DFT results

formula; space group; case; theory; remark; mean atomic volume [Å^3/atom]; experiment
Nb3AsP2; Cm; Cm order with 42% unlike pairs; DFT-PBEsol; -; 16.1; -
2H-LiNbS2; P63/mmc; -; DFT-PBEsol; -; 15.4; volume 15.49 Å³/atom (diffraction)
Li8PbO6 (octalithium plumbate); R-3; at 2.5 GPa; PET-MAD-S 1.6 (machine-learned potential); -; 8.9; Li8PbO6 (R-3) at ambient pressure: volume 9.24 Å³/atom (diffraction)
Mg7Li; P-6m2; +1% biaxial strain in the (0001) plane; AM05; -; 22.4; -
GeBi2As2I2; R-3m; -; r2SCAN+rVV10; -; 30.0; -
B2 NbRu; Pm-3m; -; DFT-PBEsol; -; 15.5; volume 16.14 Å³/atom (diffraction)
rocksalt tin monosulfide; Fm-3m; -; DFT-r2SCAN; -; 24.5; volume 24.39 Å³/atom (diffraction)
B8 aluminum arsenide; -; at 4 GPa; GFN1-xTB (tight binding); doubtful: it relaxed to a cell whose proportions differ from the given one's by over 8%; 16.0; AlAs (F-43m) at ambient pressure: volume 22.67 Å³/atom (diffraction)
SnTaSr2O6; P4/mmm; at 5 GPa; PET-OMat-S (machine-learned potential); -; 13.5; -
La2O3 (lanthanum oxide); P-3m1; +2.4% biaxial strain in the (10-10) plane; r2SCAN+D4; -; 16.7; unstrained La2O3 (Ia-3): volume 18.62 Å³/atom (diffraction)
ordered InTe0.5Se0.5; R3m; -; DFT (LDA); -; 30.2; -
Al2PAs; R3m; -3% biaxial strain in the (0001) plane; GFN1-xTB (tight binding); -; 20.6; -
ScGa2Al3N6; Cm; -; DFT-PBEsol; -; 11.4; -
MnRuAs; P-62m; -; MACE-MPA-0 (machine-learned potential); -; 15.0; volume 14.76 Å³/atom (diffraction)
Ga2Pt2ZrSr; Imm2; at 0.5 GPa; PET-OMat-S (machine-learned potential); -; 20.7; -
ZrSc2SrO6; R32; -; DFT-PBEsol; -; 12.5; -
Ag3Pd; I4/mmm; +3% uniaxial strain along [001]; PET-OMat-S (machine-learned potential); -; 17.2; -
TiNbMoSi6; P2; -; WC; -; 13.9; -
Al2TiTa; I4/mmm; -; DFT-PBE; -; 16.4; -
AlGa2In3N6; P3m1; -0.5% uniaxial strain along [0001]; GFN1-xTB (tight binding); -; 14.9; -
MoZrN2; R-3m; -0.75% biaxial strain in the (10-10) plane; DFT-PBE; -; 11.0; -
Ti2SrCaO6; Amm2; -; DFT-PBE; -; 12.2; -
ordered Ge0.5Si0.5O2; P6_3; -1.5% uniaxial strain along [0001]; PET-OMAD-S (machine-learned potential); -; 16.6; -
CaTi4Se8; R-3m; -; MACE-MPA-0 (machine-learned potential); -; 24.6; -
Ge2SiCN4O2; P1; -; DFT-PBEsol; -; 11.0; -
HgNaBr2; R-3m; -; PET-OMat-S (machine-learned potential); -; 30.0; -
spinel V2AlO4; Fd-3m; started as Imma; DFT (LDA); "not the ground state; doubtful"; 9.2; volume 9.82 Å³/atom (diffraction)
Al4PN2Sb; P3m1; -; DFT-PBE; -; 16.4; -
LiMnPO4; P-42c; -; DFT-PBEsol; -; 12.5; LiMnPO4 (Pnma): volume 10.81 Å³/atom (diffraction)
WC-type chromium monocarbide; -; -2% biaxial strain in the (0001) plane; MACE-MPA-0 (machine-learned potential); -; 7.9; -
L12 Co3Nb; -; -2% biaxial strain in the (001) plane; PET-OMAD-S (machine-learned potential); -; 11.3; -
Si3Ge3N8; R3; -; DFT-PBE; -; 10.7; -